First-principles data

Mg19BeSe20 [P3m1] (gap: G0W0, wavelength: 589, thickness: 500) was studied in an independent-particle absorption spectrum (r2SCAN, shifted to G0W0's gap), where its calculated absorption onset relative to the band gap equals 1.79 eV, its real refractive index (589 nm) equals 2.39 and its 589 nm birefringence equals 0.016.
the barium copper oxide BaCu<sub>2</sub>O<sub>4</sub> [Fmmm] (temperature: 300) was studied in HSE06, where its highest principal lattice thermal conductivity at 300 K from the Peierls–Boltzmann equation with the HSE06 hybrid functional equals 25.27 W/(m·K), its Tr(κ<sub>L</sub>)/3 of the isotope-pure crystal at 300 K from the phonon Boltzmann equation with HSE06 equals 10.57 W/(m·K), its 4ph share of the total scattering rate of heat-carrying phonons at 300 K (HSE06 phonon BTE) equals 13.4 %, its cutoff MFP giving half of the total lattice thermal conductivity at 300 K by the BTE with the HSE06 hybrid functional equals 11.9 nm, its phonon thermal conductivity along a at 300 K from the BTE with HSE06 force constants equals 3.32 W/(m·K) and its HSE06 phonon thermal conductivity in the b direction at 300 K from Boltzmann transport theory equals 2.59 W/(m·K).
Within PBEsol, Bi<sub>2</sub>GeO<sub>5</sub> [Cmc2<sub>1</sub>] is found to have a ρ of 8.21 g/cc.
Within r2SCAN, Ba2HgTeO6 [Fm-3m] is found to have a modulus of rigidity (G) of 35.6 GPa and a Young's modulus E of 97.2 GPa.
Within r2SCAN+rVV10, the (0001) face of mercury molybdenum selenide HgMo<sub>3</sub>Se<sub>6</sub> [P-6m2] is found to have a surface energy of 0.20 J/m².
Within r2SCAN, the calcium yttrium nitride Ca<sub>2</sub>Y<sub>3</sub>N<sub>4</sub> [R-3m] (spin-orbit: if heavy) is found to have a phonon-limited resistivity at 300 K along the most conductive direction (r2SCAN, with any spin-orbit correction) of 8.37 micro-ohm cm, a resistivity anisotropy ρ<sub>max</sub>/ρ<sub>min</sub> (r2SCAN, with any spin-orbit correction) of 225.16, a r2SCAN Ziman electron-phonon resistivity at 77 K, SOC-corrected where applicable of 0.85 micro-ohm cm, a phonon-limited TCR at 300 K (r2SCAN, including any SOC correction) of 0.429 % per K, a Drude relaxation time at 300 K (r2SCAN, with any spin-orbit correction) of 108.7 fs and a bare plasma frequency from the r2SCAN functional, after any correction for spin-orbit effects of 1.90 eV.
Within r2SCAN, the lithium hafnium zirconium nitride LiHf<sub>2</sub>ZrN<sub>4</sub> [P4/mmm] is found to have a lowest plasma energy E<sub>p</sub> over electric-field directions of 5.26 eV, a ratio of the two largest principal plasma energies (smaller/larger) of 1, a planar-surface α<sub>s</sub> of 49 %, a T<sub>vis</sub> (daylight, 10 nm thick film) of 88 %, a quasi-static Q<sub>LSPR</sub> (−ε<sub>1</sub>/ε<sub>2</sub>) at 633 nm of 0.00 and an optical reflectivity at a wavelength of 633 nm of 3 %.
LiNd<sub>2</sub>HO<sub>3</sub> [Immm] was studied in r2SCAN, where its E<sub>f</sub> equals -2.74 eV per atom.
Within r2SCAN, intermetallic PtHg<sub>4</sub>(321) surface [Im-3m] is found to have a surface energy of 0.71 J/m².
Within r2SCAN, Cu6TiWTe8 [F-43m] is found to have a modulus of rigidity (G) of 22 GPa and a Young's modulus E of 55 GPa.
Within r2SCAN, the scandium magnesium boride ScMg<sub>3</sub>B<sub>8</sub> [P6/mmm] is found to have an incompressibility of 165 GPa.
the lithium indium gallium telluride Li<sub>8</sub>InGa<sub>7</sub>Te<sub>16</sub> [P-4] was studied in r2SCAN+rVV10, where its modulus of rigidity (G) equals 14 GPa and its Young's modulus E equals 36 GPa.
InSbSeS<sub>2</sub> [R-3m] was studied in HSE06, where its calculated band-gap energy equals 1.18 eV.
Within r2SCAN, intermetallic MnAg<sub>3</sub>(100) surface [Cmmm] is found to have a surface energy of 1.13 J/m².
Experimentally, K3Nb3O6(BO3)2 (P31m) has a volume of 13.16 Å³/atom (diffraction). Within r2SCAN, K<sub>3</sub>Nb<sub>3</sub>O<sub>6</sub>(BO<sub>3</sub>)<sub>2</sub> [P31m] is found to have a mean atomic volume of 13.3 A^3/atom.
Within r2SCAN, Mn2BeB [Amm2] is found to have a largest site-resolved magnetic moment of 2.52 Bohr magnetons, a μ<sub>0M</sub> of 1.50 T, a modulus of the electron spin polarization P(E<sub>F</sub>) of 28 % and a magnetic energy difference ΔE = E<sub>other</sub> − E<sub>FM</sub> (lowest-energy other order) of 32 meV per magnetic atom.
the aluminum phosphide AlP [P4<sub>2</sub>/mnm] was studied in r2SCAN, where its magnetic moment equals 0.00 Bohr magnetons per atom.
Within phonons at Γ and the response to a field (r2SCAN+rVV10), the magnesium zinc antimonide MgZn<sub>3</sub>Sb<sub>4</sub> [Pc] (temperature: 600, bands: hse06, carriers: holes, doping: 19) is found to have an ε<sub>s</sub> (AMSET input) of 25.6 and a ħω_po of 16 meV.
LiBe15C8 [F-43m] was studied in r2SCAN, where its magnetic moment equals 0.00 Bohr magnetons per atom.
the sodium lutetium fluoride NaLuF<sub>4</sub> [P3] (temperature: 300) was studied in HSE06, where its highest principal lattice thermal conductivity at 300 K from the Peierls–Boltzmann equation with the HSE06 hybrid functional equals 2.15 W/(m·K), its Tr(κ<sub>L</sub>)/3 of the isotope-pure crystal at 300 K from the phonon Boltzmann equation with HSE06 equals 1.98 W/(m·K), its 4ph share of the total scattering rate of heat-carrying phonons at 300 K (HSE06 phonon BTE) equals 6.0 %, its cutoff MFP giving half of the total lattice thermal conductivity at 300 K by the BTE with the HSE06 hybrid functional equals 13.5 nm, its phonon thermal conductivity along a at 300 K from the BTE with HSE06 force constants equals 1.90 W/(m·K) and its HSE06 phonon thermal conductivity in the b direction at 300 K from Boltzmann transport theory equals 1.90 W/(m·K).
Within r2SCAN, raspite-type PbWO<sub>4</sub> is found to have a max. principal κ<sub>L</sub> (300 K, BTE, r2SCAN) of 1.81 W/(m·K).
AgMgBeAlTe<sub>4</sub> [I-4] was studied in r2SCAN+rVV10, where its E<sub>f</sub> equals -0.53 eV per atom.
ZnAlNOF<sub>6</sub> [Pnma] was studied in r2SCAN, where its modulus of rigidity (G) equals 28 GPa and its Young's modulus E equals 62 GPa.
Within r2SCAN, the strontium calcium cobalt nitride Sr<sub>3</sub>CaCo<sub>4</sub>N<sub>4</sub> [Pmmm] is found to have an E<sub>f</sub> of -0.61 eV per atom.